W3MoO12 (P4), neutral vacancy on the W sublattice (VW) (site 3 of 3), calculated in a cell of 32 atoms by GGA-PBEsol => largest local magnetic moment (spin contribution) 0.215 μB
MoSSe (Pnma), two-dimensional structure, 1 layer thick by LDA => calculated energy gap 1.58 eV; vs measured: MoSSe (P3m1): optical gap = 1.68 eV (film, 1 layer, photoluminescence)
InSb-I by revTPSS => volume per atom 35.2 Å^3/atom; vs measured: volume = 33.85 Å³/atom (diffraction)
Si2CGe (P3m1), substitutional P impurity at the C site (PC), on 1 of 9 sublattice sites by GGA-PBE => cell length a 3.595 Å, length of lattice vector c 5.976 Å, average nearest-neighbor distance at the 4-coordinate dopant site 2.408 Å, per-atom volume change ΔV/V0 3.506 %
(0001)-oriented D019 WIr3 surface, 8.8-Å-thick slab by GGA-PBEsol => surface energy γ 2.98 J m-2
Mo2S3Se (P-3m1), neutral S vacancy (site 1 of 3), 36-atom cell by r2SCAN+D3(BJ) => calculated gap between the highest occupied and lowest unoccupied levels 0.018 eV
(110)-oriented ScInN2 surface (P4/mmm), 9.2-Å-thick slab by GGA-PBE => surface energy γ 0.86 J m-2
InGaNAs (R3m) by PW91 => DOS near EF (about ±0.2 eV) 0.299 states/eV per atom
(001)-oriented B27 TiSi surface, 5.0-Å-thick slab by rev-vdW-DF2 => work function φ 4.53 eV
GaS (P-6m2), two-dimensional structure, 1 layer thick by LDA => energy of cleavage 0.17 J m-2
(111)-oriented alpha′-Ag3In surface (Pm-3m), 7.3-Å-thick slab by r2SCAN+D4 => work function φ 4.42 eV
merenskyite (PdTe2), (10-10) slab, 7.0-Å-thick slab by GGA-PBEsol => work function φ 4.80 eV
Cs2SiAs2 (Ibam) by MACE-MPA-0 (machine-learned potential) => volume per atom 35.7 Å^3/atom; vs measured: volume = 35.06 Å³/atom (diffraction)
BeSnAs2 (R3m) by BLYP+D3(BJ) (remark: doubtful) => K0 101 GPa
Fe3Co2Al (P4/mmm), (110) surface, 3.9 Å film by GGA-PBEsol => mean nearest-neighbour distance 2.333 Å, slab thickness between the outermost nuclei 2.626 Å, closest atom–atom distance 2.288 Å
In4TeSeS2 (Cm), two-dimensional structure, 1 layer thick by r2SCAN+D3(BJ) (remark: doubtful) => electron affinity χ 4.05 eV
MgAg2Al (Fm-3m), (110) surface, 4.6 Å film by PBE+D3 => DOS near EF (about ±0.2 eV) 0.289 states/eV per atom
(100)-oriented TiNiSi surface (P4/nmm), 7.2-Å-thick slab by GGA-PBE => calculated energy gap 0.00 eV
W3MoO8 (Imm2) by r²SCAN => electron effective mass m* 0.64 m_e
(010)-oriented In2AuSb3 surface (Imm2), 20.9-Å-thick slab by r2SCAN+rVV10 => work function φ 4.88 eV
TiTaCo6 (P4/mmm), neutral Ta antisite on the Ti site (TaTi), supercell size: 32 atoms, reference: pure elements by PET-OMat-S (machine-learned potential) => defect formation enthalpy ΔHf 0.12 eV
Mg2CdZn3O6 (Cm) by MACE-MPA-0 (machine-learned potential) => K0 112 GPa
AlAs (I-4m2), neutral vacancy on the Al sublattice (VAl), -1% biaxial (001) strain, 32-atom supercell, Al-rich conditions by PBE+D4 (remark: doubtful: it includes the strain energy of another functional's geometry) => defect formation enthalpy ΔHf 4.08 eV
Cd2STe (P3m1), Mn substituting for Cd (next to 3 S and 1 Te), under +3% of biaxial strain in the (0001) plane (on the ordered crystal's own axes), 1 in 18 by r²SCAN => total spin magnetic moment of the cell 5 μB, largest local magnetic moment (spin contribution) 4.316 μB